Simulation summary

compound & space group & case & measured & functional & result \\
\hline
HgGa2Se4 & P-42m & - & HgGa2Se4 (defect chalcopyrite, I-4): density = 6.18 g/cm³ & HSE06 & cell length a 5.517 Å; c-axis lattice parameter 6.049 Å; volumetric mass density 5.915 g cm⁻³; ⟨dNN⟩ 2.469 Å \\
NaIrTe2 & P63/mmc & - & - & HSE06 & cell length a 4.024 Å; c-axis lattice parameter 14.82 Å; volumetric mass density 7.520 g cm⁻³; ⟨dNN⟩ 2.836 Å; shortest Na–neighbor distance in the first coordination shell 3.329 Å; longest center-to-vertex distance in the Na coordination polyhedron 3.329 Å \\
Ag1 In1 La6 Zn4 & No. 139 & - & - & r²SCAN & cell length a 5.362 Å; c-axis lattice parameter 22.92 Å; volumetric mass density 6.641 g cm⁻³; ⟨dNN⟩ 3.267 Å; shortest Ag–neighbor distance in the first coordination shell 3.383 Å; longest center-to-vertex distance in the Ag coordination polyhedron 3.895 Å \\
Ge1 Pb1 S6 Se2 Zr2 & No. 8 & +0.5% biaxial strain in the (100) plane & - & r²SCAN+D3(BJ) & cell length a 14.17 Å; b lattice parameter 3.702 Å; c-axis lattice parameter 10.87 Å; volumetric mass density 4.731 g cm⁻³; ⟨dNN⟩ 2.389 Å; shortest Zr–neighbor distance in the first coordination shell 2.619 Å \\
1T-NbSe2 & No. 164 & +0.75% uniaxial strain along [1-100] & unstrained NbSe2 (CdI2 type, P-3m1): a = 3.53, c = 6.29 Å (listed with 1050 C); unstrained NbSe2 (P63/mmc): density = 6.25 g/cm³ & rVV10 & cell length a 3.543 Å; c-axis lattice parameter 6.313 Å; volumetric mass density 6.098 g cm⁻³; ⟨dNN⟩ 2.641 Å; shortest Se–neighbor distance in the first coordination shell 2.641 Å; longest center-to-vertex distance in the Se coordination polyhedron 2.644 Å \\
Au3Ag2 & C2/m & at 4 GPa & - & r²SCAN & cell length a 9.540 Å; b lattice parameter 2.883 Å; c-axis lattice parameter 7.062 Å; volumetric mass density 15.82 g cm⁻³; ⟨dNN⟩ 2.871 Å; shortest Ag–neighbor distance in the first coordination shell 2.870 Å \\
Bi1 Ni6 Sb1 & No. 65 & - & - & r²SCAN & cell length a 5.326 Å; b lattice parameter 7.303 Å; c-axis lattice parameter 5.369 Å; volumetric mass density 10.86 g cm⁻³; ⟨dNN⟩ 2.609 Å \\
Mo1 O8 V2 & No. 35 & +1% biaxial strain in the (001) plane & Mo1 O8 V2 (Cmm2): a = 3.62, b = 19.4, c = 4.13 Å (diffraction, on the paper's own axes) & r²SCAN & cell length a 3.678 Å; b lattice parameter 19.34 Å; volumetric mass density 3.734 g cm⁻³; ⟨dNN⟩ 1.727 Å; longest center-to-vertex distance in the V coordination polyhedron 2.015 Å \\
RePt8 & I4/mmm & - & - & r²SCAN & cell length a 8.368 Å; c-axis lattice parameter 3.906 Å; volumetric mass density 21.21 g cm⁻³; ⟨dNN⟩ 2.720 Å \\
Ge1 Nb1 Si3 Ta1 & No. 99 & - & - & r²SCAN & cell length a 3.295 Å; c-axis lattice parameter 8.272 Å; volumetric mass density 7.962 g cm⁻³; ⟨dNN⟩ 2.696 Å; average distance between Nb and its 10 nearest neighbours 2.734 Å \\
O1-NiO2 & - & - & - & HSE06+D3 & cell length a 2.761 Å; volumetric mass density 4.977 g cm⁻³; ⟨dNN⟩ 1.846 Å; shortest O–neighbor distance in the first coordination shell 1.846 Å; longest center-to-vertex distance in the O coordination polyhedron 1.846 Å \\
ordered Sc0.25Al0.75N & No. 156 & -1% biaxial strain in the (0001) plane & - & r²SCAN & cell length a 3.163 Å; c-axis lattice parameter 10.36 Å; volumetric mass density 3.366 g cm⁻³; ⟨dNN⟩ 1.909 Å; shortest N–neighbor distance in the first coordination shell 1.881 Å; longest center-to-vertex distance in the N coordination polyhedron 2.160 Å \\